{"formula": "Zn9Hf2Sc", "case": "(100) surface slab, about 8 Å thick, orientation given in the ordered crystal's axes, with mercury in place of the outermost zinc", "xc": "HISS", "work function [eV]": 4.43}
{"formula": "scandium aluminate perovskite", "case": "Ta substitutional on Al, on 1 of 8 sublattice sites", "xc": "HISS", "remark": "doubtful: differences from other cells or methods may come from unequal k-meshes, smearings or other settings", "largest spin moment on one atom [μB]": 0.775}
{"formula": "Ga6Pt4Ca", "sg": "No. 187", "case": "Si substitutional on Ga (5-fold site), on 1 of 18 sublattice sites", "xc": "hybrid DFT (HSE06)", "substitution energy [eV]": 0.05}
{"formula": "SrHSBr", "sg": "No. 186", "case": "(11-20) surface, thickness t = 4.7 Å", "xc": "rev-vdW-DF2", "calculated band gap [eV]": 3.56}
{"formula": "Bi3Te4", "case": "nanosheet", "xc": "DFT (r2SCAN)", "lattice constant a [Å]": 4.567, "height between the outermost atoms [Å]": 10.82}
{"formula": "Al3CoRu2", "sg": "No. 123", "case": "(101) surface, thickness t = 13.9 Å", "xc": "DFT-PBEsol", "density of states within about 0.2 eV of the Fermi level [states/eV per atom]": 0.800}
{"formula": "MgZn7SSe7", "sg": "Cm", "case": "neutral Cu interstitial, 32-atom cell, from the pure elements", "xc": "MACE-MPA-0+D3(BJ) (machine-learned potential)", "formation energy [eV]": 1.53}
{"formula": "titanium(IV) sulfide (TiS2)", "sg": "No. 186", "case": "nanosheet, 2 monolayers", "xc": "HSE06+D3", "mean distance to the nearest neighbour [Å]": 2.407, "height between the outermost atoms [Å]": 8.786, "mean spacing of the layers [Å]": 5.981}
{"formula": "potassium chromium disulfide (KCrS2)", "sg": "No. 160", "case": "neutral S vacancy (site 2 of 2), 28-atom supercell", "xc": "PBEsol+DMFT", "largest lasting moment of a d shell in the paramagnet [μB]": 3.693, "largest instantaneous moment of a d shell [μB]": 3.838}
{"formula": "Cd3Mg3Se5Te", "sg": "No. 156", "case": "As substitutional on Se (site 5 of 5), on 1 of 20 sublattice sites", "xc": "DFT (r2SCAN)", "calculated widest gap near the Fermi level [eV]": 1.148, "calculated gap between filled and empty levels [eV]": 0.000}
{"formula": "WPt2Cu", "sg": "P4/mmm", "xc": "PET-MAD-S 1.6 (machine-learned potential)", "formation energy [eV/atom]": -0.28}
{"formula": "BaI4", "sg": "P-1", "case": "(100) surface, 23.0 Å film", "xc": "DFT (r2SCAN)", "electron affinity [eV]": 4.45}
{"formula": "ScIn3GaN5", "sg": "Imm2", "case": "(100) surface, 6.9 Å film", "xc": "HISS", "remark": "doubtful: the cells may differ in a second way, such as a distortion that only some of them made, so their differences needn't come from the stated change", "calculated band gap [eV]": 1.81}
{"formula": "AgNiSe3", "case": "(010) surface slab, about 12 Å thick, orientation given in the ordered crystal's axes, with sulfur in place of the outermost selenium", "xc": "DFT-PBEsol", "calculated band gap [eV]": 0.00}
{"formula": "NbW2AlN4", "sg": "P3m1", "case": "(11-20) surface, 7.5 Å film", "xc": "DFT (r2SCAN)", "calculated band gap [eV]": 0.00}
{"formula": "Ta8Mo", "sg": "I4/mmm", "xc": "DFT-PBEsol", "remark": "without LO-TO splitting", "highest zone-center phonon [cm-1]": 185}
{"formula": "Sn4Ge3Si5", "sg": "No. 6", "case": "neutral interstitial Si, supercell size: 24 atoms, reference: pure elements", "xc": "hybrid DFT (HSE06)", "remark": "doubtful: it includes the strain energy of another functional's geometry", "formation energy [eV]": 3.27}
{"formula": "Co8Al", "sg": "I4/mmm", "case": "(100) surface, 11.1 Å film", "xc": "DFT (r2SCAN)", "mean distance to the nearest neighbour [Å]": 2.389, "distance between the film's outermost nuclei [Å]": 9.773, "shortest distance between two atoms [Å]": 2.327}
{"formula": "CrCoPt2", "sg": "I4/mmm", "xc": "DFT-PBEsol", "remark": "not the ground state", "volume [Å³/atom]": 13.0, "expt.": "CrCoPt2 (P4/mmm): volume 13.66 Å³/atom (diffraction)"}
{"formula": "Zr3PdZn8", "sg": "Cm", "case": "neutral Zr vacancy (next to 3 Pd, 12 Zn and 1 Zr), 36-atom cell", "xc": "BEEF-vdW", "density of states within about 0.4 eV of the Fermi level [states/eV per atom]": 0.620}
{"formula": "InPdHf", "sg": "No. 189", "case": "(10-10) surface, thickness t = 13.1 Å", "xc": "DFT (r2SCAN)", "surface energy [J/m2]": 1.77}
{"formula": "CaBiO2Cl", "sg": "P21/m", "case": "(010) surface, 6.1 Å film", "xc": "hybrid DFT (HSE06)", "ionization potential [eV]": 6.07}
{"formula": "BeLiAs", "sg": "No. 186", "case": "(11-20) surface, thickness t = 3.8 Å", "xc": "DFT-PBEsol", "electron affinity [eV]": 2.86}
{"formula": "Al3PAs2", "sg": "No. 186", "case": "(10-10) surface, thickness t = 3.4 Å", "xc": "hybrid DFT (HSE06)", "calculated smallest direct gap [eV]": 3.401}
{"formula": "ZnHg3CdTe5", "sg": "No. 8", "case": "neutral Hg vacancy (site 1 of 3), supercell size: 30 atoms, reference: pure elements", "xc": "DFT-PBEsol", "remark": "doubtful", "formation energy [eV]": 1.42}
{"formula": "In2Cu2MgS5", "sg": "No. 8", "case": "(010) surface, thickness t = 3.9 Å", "xc": "HLE16", "electron affinity [eV]": 4.91}
{"formula": "NaK4At5", "sg": "No. 166", "xc": "DFT-PBEsol", "elastic Debye temperature [K]": 103.7}
{"formula": "NiGeP3", "sg": "Cc", "case": "neutral Ni vacancy, 30-atom cell", "xc": "PBEsol+DMFT", "largest lasting moment of a d shell in the paramagnet [μB]": 0.069, "largest instantaneous moment of a d shell [μB]": 1.020}
{"formula": "Al4NiCoRu2", "sg": "No. 139", "case": "(100) surface, thickness t = 10.4 Å", "xc": "TM", "density of states within about 0.2 eV of the Fermi level [states/eV per atom]": 0.625}
{"formula": "Cr4AgZnSe8", "sg": "F-43m", "xc": "HISS", "magnetic moment [μB/atom]": 0.79}
{"formula": "Al3NP2", "sg": "No. 186", "case": "neutral Al vacancy (next to 1 N), 48-atom supercell", "xc": "hybrid DFT (HSE06)", "calculated widest gap near the Fermi level [eV]": 0.378, "calculated gap between filled and empty levels [eV]": 0.000}
{"formula": "MgCdHf2Pt3", "sg": "Pm", "xc": "TASK", "calculated band gap [eV]": 0.00}